Computed values

Formula & Space group & Case & Method & Remark & Result & experimental value \\
\hline
MnAu$_2$ & I4/mmm, No. 139 & cell parameters taken from BeAu$_2$ & r²SCAN & - & DOS within ~0.2 eV of E$_F$ 0.375 states/eV per atom; mean carrier speed at the Fermi energy 8.490 10⁵ m/s; electron spin polarization in an energy window around E$_F$ -32.15 %; largest local spin magnetic moment μ$_{spin}$ 3.933 μB & unstrained MnAu2 (I4/mmm): ordered moment = 3.5 μB (for Mn) \\
GaBP$_2$ & R3m, No. 160 & - & MACE-MPA-0 (machine-learned potential) & without LO-TO splitting & maximum zone-center phonon frequency (no LO-TO splitting) 550 cm-1 & - \\
PdNi3Ge4 & Pm & -2.25% uniaxial strain along [001] & PBE & - & V/N 14.5 Å³/atom & - \\
Pd$_3$Ni$_3$GeSi$_2$ & P$\bar{6}$, No. 174 & under biaxial strain of +1.5% in the (0001) plane & SevenNet-l3i5 (machine-learned potential) & - & elastic strain energy 2.387 meV per atom; direction-averaged in-plane stress σ$_{ip}$ (positive for tension) 1.890 GPa & - \\
GdAgZrO$_4$ & Pbcm, No. 57 & - & PBE+U & - & largest local spin magnetic moment μ$_{spin}$ 6.840 μB & - \\
KBaHfBiO6 & F-43m & at 12 GPa & HSE06 & - & calculated band gap E$_g$ 3.41 eV & - \\
ordered In$_{0.5}$Al$_{0.5}$Sn$_2$As & P$\bar{6}$m2, No. 187 & - & SevenNet-0 (machine-learned potential) & - & E$_f$ 0.02 eV atom⁻¹ & - \\
ordered Sc$_{0.5}$Al$_{0.25}$Ga$_{0.25}$N & P$\bar{1}$, No. 2 & P$\bar{1}$ atomic arrangement with 60% mixed pairs & PET-OMat-S (machine-learned potential) & - & V/N 10.4 Å³/atom & - \\
TiSnS3Se & P3m1 & -4.5% biaxial strain in the (0001) plane, other dimensions held & PBE+D3(BJ) & - & mean nearest-neighbour distance 2.474 Å; shortest Se–X distance (X in the first shell) 2.547 Å; distance from Se to its farthest first-shell neighbor 2.547 Å & - \\
BaCo4P12 & Im-3 & - & PBE & - & unit-cell parameter a 7.874 Å & - \\
TaSbSe$_5$ & P2/m, No. 10 & - & PBE & doubtful: it includes the strain energy of another functional's geometry & E$_f$ -0.09 eV atom⁻¹ & - \\
GaSe & - & atomically thin sheet, strained +0.75% along both in-plane axes & SCAN & - & E$_{vac}$ − E$_{VBM}$ 5.99 eV & - \\